DFT results

Within PET-OMAD-S (machine-learned potential), ZrTiSe4 (P-4m2, tetragonal) (at 1 GPa) is found to have a volume of 21.7 Å³/atom. Measurements on ZrTiSe4 (P2/m) at ambient pressure find a volume of 23.13 Å³/atom (diffraction).
tungsten phosphide (P-6m2, hexagonal) (at 10 GPa) was studied in PBE, where its volume equals 14.1 Å³/atom. Measurements on WP (Pnma) at ambient pressure find a volume of 14.39 Å³/atom (diffraction).